DFT-PBEsol gives YPd2Al3 in P6/mmm a lowest optical phonon frequency at Γ (imaginary shown as negative) of 113.1 cm^-1, a phonon contribution to the basal-plane electrical resistivity at 300 K of 19.68 uOhm cm, an e-ph resistivity at 300 K (I ∥ c) of 11.32 uOhm cm, an electron-phonon mass enhancement parameter λ of 0.424 and a mean free path of electrons at 300 K of 9.815 nm.
MS-B86bl gives Hf2Mo2SSe5Te2 in Pm (remark: doubtful: it includes the strain energy of another functional's geometry) an E_mix (ref. Mo₄SSe₅Te₂ and Hf₄SSe₅Te₂, both Pm) of 83.89 meV per atom.
WC predicts that rhombohedral CaCdBr₂ in R3̄m, #166 has a calculated energy gap of 1.36 eV.
DD-r2SCANH gives 2H-MoTe2 in P63/mmc (-3% biaxial strain in the (0001) plane, other dimensions held) a calculated energy gap of 1.02 eV. In experiments on unstrained MoTe2 (2H, P63/mmc), the band gap is 1.0 eV (indirect, bulk).
SevenNet-0 (machine-learned potential) gives orthorhombic TiTa₂Ge₆ in C222, #21 a formation energy from the elements of -0.33 eV per atom.
DFT-HSE06 predicts that tetragonal Pt₂AgAu₅ in I4/mmm, #139 (-3% uniaxial strain along [110]) has a cell volume per atom of 16.8 Å^3/atom.
DFT-HSE06 gives L12 FeCu3 in Pm-3m (remark: not the ground state) a N(E) within ~0.2 eV of E_F of 0.812 states/eV per atom, a spin polarization around the Fermi energy of -66.18 % and a largest local spin magnetic moment μ_spin of 3.424 μ_B.
DFT-PBEsol predicts that cubic MoNbV₄ in F4̄3m, #216 has a product of resistivity and electron mean free path, averaged over directions of 18.71 10⁻¹⁶ Ω m², a Voigt-Reuss-Hill Poisson ratio ν_VRH of 0.352, a longitudinal acoustic velocity (polycrystalline average) of 6.378 km s⁻¹, a S-wave velocity of the polycrystalline material of 3.045 km s⁻¹ and an elastic-constant Debye temperature T_D of 420.1 K.
DFT-r2SCAN gives orthorhombic MgCd₂Hg₂Se₅ in Imm2, #44 (remark: doubtful) an average κ_L at 300 K of 0.993 W/(m·K).
r2SCAN+SOC gives trigonal Hf₂Nb₃N₄ in P3̄m1, #164 a N(E) within ~0.2 eV of E_F of 0.332 states/eV per atom.
vdW-DF-cx+U+SOC gives trigonal ScZr₂N₃ in P3̄m1, #164 a N(E) within ~0.2 eV of E_F of 0.264 states/eV per atom.
r2SCAN+SOC gives hexagonal RhCu₃ in P6̄m2, #187 a formation energy from the elements of 0.05 eV per atom.
PET-OMAD-S (machine-learned potential) gives orthorhombic Zr₂Ta₂SiGe in Imma, #74 (+2% biaxial strain in the (001) plane) (remark: without LO-TO splitting) a highest phonon wavenumber at q = 0 (without LO–TO splitting) of 337 cm^-1.
DFT-HSE06 predicts that triclinic CaWSeO₃ in P1, #1 has a calculated energy gap of 2.27 eV.
r2SCAN+SOC predicts that tetragonal BaMgAl in I4/mmm, #139 (+1% uniaxial strain along [110]) has a calculated energy gap of 0.00 eV.
PBEsol+D3(BJ) gives rhombohedral Ag₃AuSe₂ in R3̄c, #167 a formation energy from the elements of 0.13 eV per atom. Experimentally, Ag3AuSe2 (I4132) has a formation enthalpy of -77.17 kJ/mol (powder, 298.15 K, EMF of solid-state galvanic cells).
DFT-HSE06 predicts that Ta2PtPd in Cmmm (+1% biaxial strain in the (001) plane) has a cell volume per atom of 16.2 Å^3/atom.
DFT-PBEsol predicts that B2 NiAl (+3% shear strain between [110] and [001]) (remark: without LO-TO splitting) has a highest phonon wavenumber at q = 0 (without LO–TO splitting) of 325 cm^-1.
DFT-r2SCAN predicts that tetragonal ZnHgSn₂As₄ in I4̄, #82 has a formation energy from the elements of -0.15 eV per atom.
DFT-r2SCAN gives CdLaAuGa in F-43m (remark: doubtful) a mean Fermi speed of 8.751 10⁵ m/s.
r2SCAN+SOC gives orthorhombic ZnBiP in I2₁2₁2₁, #24 a cell volume per atom of 23.8 Å^3/atom.
DFT-r2SCAN predicts that cubic Ba₂IrZnO₆ in Fm3̄m, #225 (at 12 GPa) (remark: not the ground state) has a lowest optical phonon frequency at Γ (imaginary shown as negative) of 136.7 cm^-1.
PET-OMat-S (machine-learned potential) gives tetragonal Ta₄W in I4/m, #87 a cell volume per atom of 17.8 Å^3/atom.
DFT-r2SCAN predicts that trigonal MgZnO₂ in P3̄m1, #164 (+1% uniaxial strain along [0001]) has a calculated direct band gap of 2.538 eV. Measurements on MgZnO2 (alloy, P63mc) find a band gap of 4.5 eV (film).
PET-OMat-S (machine-learned potential) gives tetragonal Ga₅As₄Sb in I4̄m2, #119 a formation energy from the elements of -0.28 eV per atom.
DFT-PBEsol predicts that rhombohedral KLuIn₂Br₆ in R3, #146 (remark: without LO-TO splitting) has a highest phonon wavenumber at q = 0 (without LO–TO splitting) of 162 cm^-1.
DFT-PBEsol predicts that orthorhombic Hg₃ZnTe₄ in Amm2, #38 (at 1 GPa) has a lowest optical phonon frequency at Γ (imaginary shown as negative) of 12.88 cm^-1.
DFT-HSE06 predicts that anatase TiO₂ (remark: doubtful: it includes the strain energy of another functional's geometry) has a formation energy from the elements of -3.26 eV per atom. In the lab, TiO2 (I41/amd) shows a formation enthalpy of -939.7 kJ/mol (anatase, 298 K).
DFT-HSE06 gives rhombohedral CsOsF₆ in R3̄, #148 a lowest optical phonon frequency at Γ (imaginary shown as negative) of 22.73 cm^-1.
DFT-PBEsol gives Ag2PbS2Te in Imm2 a formation energy from the elements of -0.06 eV per atom.
DFT-PBEsol predicts that orthorhombic Sr₄SnAs in Cmcm, #63 has a formation energy from the elements of -0.69 eV per atom.
MEAM (force field) predicts that VPd2 in Immm (-2.4% uniaxial strain along [001]) has a cell volume per atom of 14.3 Å^3/atom. In the lab, unstrained VPd2 (Immm) shows a volume of 14.18 Å³/atom (diffraction).